Calculated properties

| crystal | symmetry | case | theory | remark | result | expt. |
|---|---|---|---|---|---|---|
| TiRhAuSn | F-43m | - | HSE06 hybrid DFT | - | volume 17 Å^3/atom | - |
| Te₂Se | R3m | -2.4% biaxial strain in the (0001) plane | r2SCAN+D3(BJ) | - | strain energy 9.466 meV atom⁻¹; average in-plane normal stress (+ tensile, − compressive) -2.111 GPa | - |
| Ca₂WSeO₈ | P2/c | +1.5% uniaxial strain along [100] | HSE06 hybrid DFT | - | largest O–ligand distance in the first coordination shell 1.787 angstrom; ⟨ε⊥⟩ -0.478 % | - |
| ordered Si₀.₅Ge₀.₃₇₅Sn₀.₁₂₅ | Amm2 | at 2 GPa | r2SCAN meta-GGA | - | volume 22 Å^3/atom | - |
| C₂H₄N₂Se₂ | P2₁/c | - | r2SCAN meta-GGA | doubtful | directionally averaged hole effective mass (harmonic mean) 1.322 m0 | - |
| YScGa₂N₄ | I-4m2 | - | DFT-LDA | - | conduction-band effective mass 0.46 m0 | - |
| HfSiC₂ | R3m | +1.5% uniaxial strain along [0001] | r2SCAN meta-GGA | - | ⟨ε⊥⟩ -0.345 % | - |
| Mn₂CoAl₃ | P4/mmm | +1.5% biaxial strain in the (001) plane | rSCAN | - | electronic density of states near the Fermi level (within about 0.2 eV) 0.366 states/eV per atom; spin polarization near EF -32.57 %; maximum local spin moment 2.637 μB | - |
| Co₅O₈ | F-43m | - | r2SCAN+rVV10 | - | total magnetic moment per atom 0.4 μ_B/atom | - |
| MnFe4Pt15 | P4/mmm | - | PBEsol+DMFT | - | maximum long-time d-shell magnetic moment in the paramagnetic phase 4.021 μB; max. instantaneous d moment 4.118 μB | - |
| Ru₅Ni₄ | I4/mmm | - | SevenNet-l3i5 (machine-learned potential) | - | bulk modulus B0 277 GPa | - |
| C₈H₁₀P₂ | P2₁/c | - | rVV10 | - | calculated band-gap energy 3.2 eV | - |
| Au₂CuSn₄ | C2/m | - | WC | - | calculated band-gap energy 0.0 eV | - |
| Ta₃Mn₈Zn | P3m1 | - | DFT (PBEsol) | - | electronic density of states near the Fermi level (within about 0.4 eV) 1.147 states/eV per atom; spin polarization near EF 1.19 %; maximum local spin moment 0.540 μB | - |
| C₁₂H₈AuN₅O₃ | C2 | - | r2SCAN+D4+SOC | - | calculated direct band gap 1.500 eV | - |
| ordered Mg₀.₄Zn₀.₆S₀.₈Te₀.₂ | R3m | - | DFT-LDA | - | volume 22 Å^3/atom | - |
| Mg₄VO₅ | I4/m | spins up-up-down | HSE06 hybrid DFT | - | total magnetic moment per atom 0.1 μ_B/atom | - |
| MgCrO3 | Cmcm | - | r2SCAN meta-GGA | - | formation enthalpy -2.3 eV/atom | - |
| C₄Cl₆ | C2/m | - | DFT-LDA | - | conduction-band effective mass 1.71 m0 | - |
| RbPrO₂ | R-3m | - | DFT (PBEsol) | - | theoretical density 5.918 g/cm³; average nearest-neighbor distance 2.518 angstrom; lattice parameter along the a axis 3.602 angstrom; unit-cell edge length c 19.36 angstrom; mean distance d_avg of the 3 nearest atoms from the O site 2.380 angstrom | - |
| t-hafnium oxide | - | - | MACE-MPA-0 (machine-learned potential) | - | volume 11 Å^3/atom | HfO2 (P21/c): volume = 11.53 Å³/atom (diffraction) |
| La₁₂PdAuIn₄ | P-62m | - | optPBE-vdW | - | formation enthalpy -0.4 eV/atom | - |
| TiMoRu₂ | P4/mmm | -0.8% biaxial strain in the (100) plane | DFT (PBEsol) | - | average vF 4.282 10⁵ m/s; strain energy 2.837 meV atom⁻¹; average in-plane normal stress (+ tensile, − compressive) -3.790 GPa | - |
| MgSc₂GeN₄ | I-42m | - | MN12-L | - | calculated band-gap energy 3.3 eV | - |
| CS₂ (carbon disulfide) | Pbcn | - | rVV10 | - | directionally averaged hole effective mass (harmonic mean) 1.010 m0 | - |
| LuFe₂CoC | P4/mmm | - | r2SCAN meta-GGA | - | theoretical density 9.431 g/cm³; average nearest-neighbor distance 2.149 angstrom; lattice parameter along the a axis 3.959 angstrom; unit-cell edge length c 4.018 angstrom; mean distance d_avg of the 12 nearest atoms from the Lu site 2.813 angstrom | - |
| Lu₂C₂N₄O | C2/c | - | r2SCAN meta-GGA | - | volume 11 Å^3/atom | - |
| Y2Pt3PdAl2 | P3m1 | -1% uniaxial strain along [0001] | r2SCAN meta-GGA | - | lattice parameter along the a axis 4.329 angstrom; unit-cell edge length c 9.161 angstrom; theoretical density 10.31 g/cm³; average nearest-neighbor distance 2.684 angstrom; shortest center-to-vertex distance in the Pd coordination polyhedron 2.630 angstrom; largest Pd–ligand distance in the first coordination shell 3.062 angstrom | - |
| PdNi₂Al | P4/mmm | - | PET-OMat-S (machine-learned potential) | - | softest optical mode frequency at q = 0 (negative if unstable) 145.3 cm⁻¹ | - |
| Cu₂Co₂TeO₆ | C2/m | - | HSE06 hybrid DFT | - | total magnetic moment per atom 0.5 μ_B/atom | - |
| Cd2HgZn2Te5 | R3m | R3m order with 40% unlike pairs | HSE06 hybrid DFT | doubtful: it includes the strain energy of another functional's geometry | relative energy taking the R3m atomic ordering with 20% unlike-species pairs as zero -0.670 meV atom⁻¹ | - |
| Ag2Se3 | Fdd2 | - | MACE-MPA-0 (machine-learned potential) | - | bulk modulus B0 27 GPa | - |